Computed values

Formula & Symmetry & Case & lab value & Functional & Result \\
\hline
Nb$_2$C & Pnma & - & Nb2C (phase not stated): formation enthalpy = -190 kJ/mol, or -0.65641 eV/atom (298 K) & PBE0 & formation energy -0.69 eV/atom \\
2H-SnS2 & P-3m1 & - & - & optB88-vdW & isotropic shear modulus 20.9 GPa; isotropic Young's modulus 52.0 GPa; isotropic Poisson's ratio 0.246; elastic constant C11 119 GPa; elastic constant C12 32.3 GPa; elastic constant C13 13.7 GPa \\
half-Heusler ErPdBi & - & - & - & optB88-vdW & volume 24.8 Å³/atom \\
ThOTe & P4/nmm & - & optical gap = 1.45 eV (at an unstated temperature, by optical absorption, on a single crystal) & HSE06+D3 & calculated least direct gap 0.54 eV \\
NaCl-type LaS & - & - & formation enthalpy = -455 kJ/mol (298 K, thermochemical tables) & PET-MAD (a learned potential that was trained on r2SCAN), at its own relaxed structure and not DFT's & formation energy -2.42 eV/atom \\
UO$_2$ & Fm$\bar{3}$m & - & C44 = 64.1 GPa (cubic, single crystal, 298 K) & r2SCAN0 & elastic constant C33 411 GPa; elastic constant C44 73.0 GPa; elastic constant C66 73.0 GPa \\
monoclinic GaTe & C2/m & on the r2SCAN+rVV10 structure & band gap = 1.65 eV (room-temperature photoluminescence peak) & LC-ωPBE & calculated least direct gap 5.89 eV \\
Li$_2$ZnSnSe$_4$ & Pc & - & a = 6.685, b = 7.03 Å (single crystal, 296 K, single-crystal X-ray diffraction, on the paper's own axes) & GGA-PBE & lattice constant a 6.794 Å; lattice constant b 7.142 Å; lattice constant c 10.821 Å; cell angle β 128.80 degrees \\
KAg$_2$SbS$_3$ & P$\bar{1}$ & on the r2SCAN structure & - & an optimally tuned hybrid with spin-orbit coupling & calculated band gap 2.98 eV \\
antifluorite Li$_2$O & - & - & volume = 8.23 Å³/atom (diffraction) & BLYP & volume 8.3 Å³/atom \\
AlB2-type UB$_2$ & - & - & a = 3.131, c = 3.987 Å (AlB2 type) & optB88-vdW & lattice constant a 3.091 Å; lattice constant c 4.057 Å \\
tetragonal ZnF$_2$ & - & - & a = 4.703, c = 3.134 Å (296 K) & revPBE & lattice constant a 4.875 Å; lattice constant c 3.196 Å \\
full-Heusler Co$_2$FeGa & - & - & a = 5.737 Å (L2_1) & r2SCAN meta-GGA & lattice constant a 5.671 Å \\
higher manganese silicide Mn$_{15}$Si$_{26}$ & - & - & - & BEEF-vdW & spin moment of Mn 0.16 μB \\
orthorhombic SrBi$_2$Nb$_2$O$_9$ & - & - & a = 25, b = 5.506, c = 5.506 Å (diffraction, on the paper's own axes) & rev-vdW-DF2 & lattice constant a 24.940 Å; lattice constant b 5.571 Å; lattice constant c 5.577 Å \\
chalcopyrite CdSnAs$_2$ & - & on the r2SCAN+rVV10 structure & band gap = 0.26 eV (chalcopyrite, 298 K) & HSE06 hybrid DFT & calculated least direct gap 0.27 eV \\